Simulation summary

[PBE0@PBE] Be1 O2 Zn1 [P3m1], -0.5% uniaxial strain along [1-100]: calculated E_gap = 4.69 eV
[r²SCAN] Mo1 N6 Ta5 [P-6m2]: crystal density = 14.01 g/cc, average nearest-neighbor distance = 2.218 Å, a-axis length = 2.936 Å, cell length c = 17.22 Å, Ta-site bond length averaged over the 6 nearest neighbours = 2.224 Å
[PBE] Bi2 Ga1 O6 Sc1 [R3], +0.8% uniaxial strain along [11-20]: volume per atom = 13.4 A^3/atom
[PBE+U] RbAgCrF6 [Imma]: total magnetic moment per atom = 0.31 Bohr magnetons per atom
[PBE+D3(BJ)] WMoS4 [P-6m2], at 4 GPa: volume per atom = 16.4 A^3/atom
[PBE] tetragonal BaTiO3 [P4mm], +1.5% biaxial strain in the (100) plane: volume per atom = 13.8 A^3/atom; vs experiment: unstrained BaTiO3 (P4mm): volume 12.85 Å³/atom (diffraction)
[HSE06+D3(BJ)-ATM] WMoSe4 [Pmmn], -0.5% uniaxial strain along [010]: calculated E_gap = 1.24 eV; vs experiment: Mo0.5W0.5Se2 (monolayer, P63/mmc): optical gap 1.57 eV (monolayer, 300 K, photoluminescence)
[PET-OMat-S (machine-learned potential)] Li1 Na1 Ni2 O4 [C2/m], +2% biaxial strain in the (001) plane: strain-induced change in total energy = 5.578 meV/atom, half-trace of the in-plane stress tensor (compression negative) = 4.544 GPa
[WC] Cd3 Cu2 P10 [R3m], +1% uniaxial strain along [1-100] (remark: doubtful): conduction-band effective mass = 0.23 m_0
[PBE+U] Cu1 Li1 Mn1 O2 [Pnma]: a-axis length = 5.989 Å, lattice constant b = 3.026 Å, cell length c = 12.43 Å
[LDA] WSe3 [Cmcm]: density of states N(E) averaged over approximately EF ± 0.2 eV = 0.439 states/eV per atom
[LDA] Mn1 Se1, 2D sheet, on the lattice of FeSe: total magnetic moment per atom = 0.66 Bohr magnetons per atom
[PBE] Mo1 Ru2 Ti1 [P4/mmm], +1% uniaxial strain along [001]: density of states N(E) averaged over approximately EF ± 0.2 eV = 0.780 states/eV per atom, avg. Fermi velocity vF = 4.309 10⁵ m/s, uniaxial stress (tension positive) = 1.948 GPa
[rev-vdW-DF2] MoSeTe [Pm], +1.6% biaxial strain in the (001) plane (remark: doubtful): conduction-band effective mass = 0.78 m_0
[PBE] Ta4FeTe4Se4 [F-43m] (remark: not the ground state): total magnetic moment per atom = 0.31 Bohr magnetons per atom
[PBE] CuBiO3 [R-3c] (remark: doubtful): density of states N(E) averaged over approximately EF ± 0.2 eV = 0.455 states/eV per atom
[MACE-MPA-0 (machine-learned potential)] Hf1 O9 Pb3 Ti2 [P4/mmm]: lowest zone-center optical phonon frequency (negative if imaginary) = -201.4 cm^-1
[r²SCAN] F5 Fe2 K1 [C2/c]: calculated Eg sampled on the k-grid (possibly larger than the full-zone gap, set to 0 when less than 0.1 eV) = 0.52 eV
[PBE] ScNbSb2Cl2 [P-6m2], on the lattice of ScNbAs2Cl2: calculated E_gap = 0.00 eV
[rigid-ion Morse (force field)] Ge1 O8 Si1 Sn2 [Cmm2], +1.5% biaxial strain in the (010) plane: volume per atom = 10.6 A^3/atom
[r²SCAN+D3(BJ)] Ga2 N5 Sc2 Y1 [Imm2], -0.8% uniaxial strain along [001]: conduction-band effective mass = 0.36 m_0
[PBE+D4] AgLiClBr [P3m1], +3% biaxial strain in the (10-10) plane: strain-induced change in total energy = 2.940 meV/atom, half-trace of the in-plane stress tensor (compression negative) = 0.711 GPa
[LDA] cubic Hf3N4: volume per atom = 10.2 A^3/atom; vs experiment: volume 10.75 Å³/atom (diffraction)
[PET-MAD-S 1.6 (machine-learned potential)] HfZr5N6 [Cm]: formation enthalpy = -1.97 eV atom⁻¹